{"compound": "MnFeCo6Si8", "space_group": "R3, No. 146", "method": "revPBE", "net magnetic moment [μB/atom]": 0.15}
{"compound": "HgZn3S4", "space_group": "Cm, No. 8", "system": "(010)-oriented surface, 9.6 Å thick layer", "method": "PBEsol", "ionization energy [eV]": 5.93}
{"compound": "Mg2ZnCd3O6", "space_group": "Cm, No. 8", "method": "r2SCAN", "formation energy [eV/atom]": -1.82}
{"compound": "InGa4P5", "space_group": "R3m, No. 160", "system": "(11-20)-oriented surface, 3.9 Å thick layer", "method": "LAK", "calculated smallest direct gap [eV]": 2.449}
{"compound": "TaWCN", "space_group": "Pmm2, No. 25", "method": "r2SCAN", "density of states within about 0.4 eV of the Fermi level [states/eV per atom]": 0.087}
{"compound": "Cu2ZnSnS4", "space_group": "I-42m", "method": "LDA", "calculated gap between filled and empty levels [eV]": 0.073}
{"compound": "AuAl", "space_group": "Pnma, No. 62", "method": "PBEsol", "volume [Å³/atom]": 17.1}
{"compound": "BiSb3Se2Te4", "space_group": "Cm, No. 8", "system": "free-standing 2D crystal, 2L", "method": "PBE+D3", "ionization energy [eV]": 4.77}
{"compound": "TaWSe4", "space_group": "C2/m, No. 12", "system": "free-standing 2D crystal, 1L", "method": "PBE+D3(BJ)", "density of states within about 0.2 eV of the Fermi level [states/eV per atom]": 0.562}
{"compound": "Au3Ag", "space_group": "C2/m, No. 12", "system": "(010)-oriented surface, 7.2 Å thick layer", "method": "PW91", "calculated band gap [eV]": 0.00}
{"compound": "HfZrSeS3", "system": "free-standing 2D crystal", "method": "TPSS", "electron affinity [eV]": 5.27}
{"compound": "AlYO3", "space_group": "P3m1, No. 156", "system": "(11-20)-oriented surface, 6.6 Å thick layer", "method": "LDA", "mean distance to the nearest neighbour [Å]": 1.871, "distance between the film's outermost nuclei [Å]": 5.423, "shortest distance between two atoms [Å]": 1.767}
{"compound": "B12P6As3BiSb2", "space_group": "Pm", "method": "PET-OMAD-S (machine-learned potential)", "volume [Å³/atom]": 13.6}
{"compound": "CuPt-ordered AlGaAs2", "system": "(11-20)-oriented surface, 10.0 Å thick layer", "method": "PBEsol", "electron affinity [eV]": 4.47}
{"compound": "SnGeTe2", "space_group": "Cm, No. 8", "system": "(010)-oriented surface, 8.6 Å thick layer", "method": "PBEsol", "calculated smallest direct gap [eV]": 0.555}
{"compound": "Ga2AlSb3", "space_group": "I-4m2", "system": "(100) surface, 4.4 Å film", "method": "PBE+D4", "ionization energy [eV]": 5.00}
{"compound": "SnSSe", "space_group": "P3m1, No. 156", "expt.": "SnSSe (alloy, P-3m1): band gap 1.59 eV (nanostructure, diffuse reflectance)", "method": "HSE06", "calculated widest gap near the Fermi level [eV]": 1.041, "calculated gap between filled and empty levels [eV]": 1.041}
{"compound": "cubic AlAs", "system": "(110)-oriented surface, 6.1 Å thick layer", "expt.": "AlAs (zincblende, F-43m): electron affinity 3.5 eV (298 K)", "method": "r2SCAN", "electron affinity [eV]": 4.98}
{"compound": "Mg4ZnO5", "space_group": "R-3m", "system": "F substituting for O (site 3 of 3), 1 in 20", "method": "PBE", "substitution energy [eV]": 1.11}
{"compound": "vacancy-ordered double perovskite Rb2TeBr6", "space_group": "Fm-3m", "system": "K substituting for Rb, 1 in 8", "expt.": "undoped Rb2TeBr6 (Fm-3m): optical gap 2.0 eV (300 K, diffuse reflectance)", "method": "HSE06@PBE", "calculated widest gap near the Fermi level [eV]": 2.654, "calculated gap between filled and empty levels [eV]": 2.654}
{"compound": "MgO", "space_group": "Fm-3m, No. 225", "system": "(001)-oriented surface, 6.3 Å thick layer", "expt.": "surface energy 1.15 J/m² (single crystal, (001) face, 298 K, in air, cleavage)", "method": "MACE-MPA-0 (machine-learned potential)", "surface energy [J/m2]": 0.79}
{"compound": "Ga2Al3As4Sb", "space_group": "R3m, No. 160", "method": "PET-OMAD-S (machine-learned potential)", "elastic constant C44 [GPa]": 29.79}
{"compound": "TiNbO4", "space_group": "I-4m2, No. 119", "system": "(100)-oriented surface, 7.8 Å thick layer", "method": "RPBE", "remark": "doubtful: it includes the strain energy of another functional's geometry", "surface energy [J/m2]": 0.43}
{"compound": "SnGeSi14", "space_group": "Cm, No. 8", "method": "PBE", "remark": "doubtful: it includes the strain energy of another functional's geometry", "energy of mixing from GeSi7 and SnSi7 in the Pm structure [meV/atom]": 3.442}
{"compound": "HfZrO4", "space_group": "P2_1, No. 4", "system": "(001)-oriented surface, 10.6 Å thick layer", "method": "PBE", "remark": "doubtful: the cells may differ in a second way, such as a distortion that only some of them made, so their differences needn't come from the stated change", "surface energy [J/m2]": 2.29}
{"compound": "In4P3N", "space_group": "P-43m, No. 215", "system": "neutral V_N, 32-atom simulation cell, with respect to the elemental phases", "method": "PET-OMAD-S (machine-learned potential)", "formation energy [eV]": 1.02}
{"compound": "GeSiO4", "space_group": "I4_1md, No. 109", "system": "(110)-oriented surface, 4.3 Å thick layer", "method": "PBEsol", "calculated smallest direct gap [eV]": 3.227}
{"compound": "In5GaAs6", "space_group": "Cm, No. 8", "system": "(010)-oriented surface, 6.5 Å thick layer", "method": "PBE", "surface energy [J/m2]": 0.50}
{"compound": "PtCu2Al2", "system": "thin (001)-oriented layer, thickness ≈ 13 Å, indexed as {110} in the underlying tetragonal cell, Ni substituted for the outermost Cu", "method": "PBE+rVV10L", "work function [eV]": 4.28}
{"compound": "NaLuS2", "space_group": "R-3m, No. 166", "system": "neutral S_i, 28-atom host supercell", "method": "PW91", "calculated widest gap near the Fermi level [eV]": 2.205, "calculated gap between filled and empty levels [eV]": 2.205}
{"compound": "InGaSe2", "space_group": "Pmn21", "method": "MACE-MPA-0+D3(BJ) (machine-learned potential)", "remark": "without LO-TO splitting", "highest zone-center phonon frequency [cm-1]": 262}
{"compound": "LaLu3N4", "space_group": "Pm-3m, No. 221", "method": "optB88-vdW", "remark": "doubtful: it includes the strain energy of another functional's geometry", "formation energy [eV/atom]": -1.85}